First-principles data

Compound, Symmetry, Case, measured, Method, Remark, Result
BaPb₂Sn₃O₉, P4/mmm, (001) in-plane biaxial strain of +1%, -, GGA-PBE, -, strain along the (001) plane normal -0.632 %
BaAl₂B₂O₇, R32, (0001) in-plane biaxial strain of +1.5%, unstrained BaAl2B2O7 (R32): optical gap = 6.19 eV, HSE06@PBE, -, theoretical minimum direct energy gap 6.427 eV
PtNiAl₂, Pmn2₁, -, -, GGA-PBEsol, -, theoretical electronic band gap 0.0 eV
β-Ca₃Al₂N₄, -, "uniaxial strain ∥ [001]: +2%, transverse dimensions constant", -, GGA-PBE, -, E(ε) − E(0) 2.689 meV per atom; σ_uniaxial (tensile > 0) 3.291 GPa
fluorite-type CoSi2, Fm-3m, at 6 GPa, CoSi2 (Fm-3m) at ambient pressure: volume = 12.87 Å³/atom (diffraction), rSCAN, -, cell volume per atom 12 Å^3/atom
LaTaN₂O, Fmmm, -2% [010] uniaxial strain, -, GGA-PBEsol, -, cell volume per atom 13 Å^3/atom
Sr₂HfTiO₆, P4/mmm, -, -, PET-OMat-S (machine-learned potential), -, cell volume per atom 13 Å^3/atom
Pb₂HfTiO₆, P2₁/c, -, -, GGA-PBEsol, without LO-TO splitting, highest optical phonon frequency at Γ 807 cm-1
AgO₄I, I-42m, (001) in-plane biaxial strain of +1%, unstrained AgO4I (I41/a): density = 5.57 g/cm³, PBE+D3(BJ), -, a 5.272 Å; c-axis lattice parameter 7.040 Å; ρ 5.071 g/cm^3; mean nearest-neighbour (NN) spacing 1.921 Å; smallest first-neighbour distance of oxygen 1.811 Å; longest O bond length in the first coordination shell 1.811 Å
MgZn₂Se₃, P3m1, -, -, MACE-MPA-0 (machine-learned potential), -, cell volume per atom 25 Å^3/atom
In₃GaH₁₂, R-3m, -, -, SevenNet-0 (machine-learned potential), -, cell volume per atom 15 Å^3/atom
WMoSe4, P-3m1, -, "Mo0.5W0.5Se2 (monolayer, P63/mmc): optical gap = 1.63 eV (monolayer, 12 K, photoluminescence)", HSE06@PBE, -, theoretical electronic band gap 1.3 eV
W2B, I4/mcm, -1% biaxial strain in the (001) plane, -, PET-OMat-S (machine-learned potential), -, E(ε) − E(0) 3.841 meV per atom; mean in-plane stress σ_∥ (positive = tensile) -5.082 GPa
NbReS₂Se₂, R3m, (0001) in-plane biaxial strain of +3%, -, PBE+D3(BJ), -, cell volume per atom 20 Å^3/atom
Co₃Ni₃P₂As₄, Cm, -, -, GGA-PBEsol, -, DOS within ~0.4 eV of E_F 0.464 states/eV per atom
Mo₇CrN₈, Pmm2, (001) in-plane biaxial strain of +1.2%, -, GGA-PBEsol, -, a 2.845 Å; b lattice parameter 11.34 Å; c-axis lattice parameter 4.831 Å; ρ 8.902 g/cm^3; mean nearest-neighbour (NN) spacing 2.122 Å; smallest first-neighbour distance of molybdenum 2.107 Å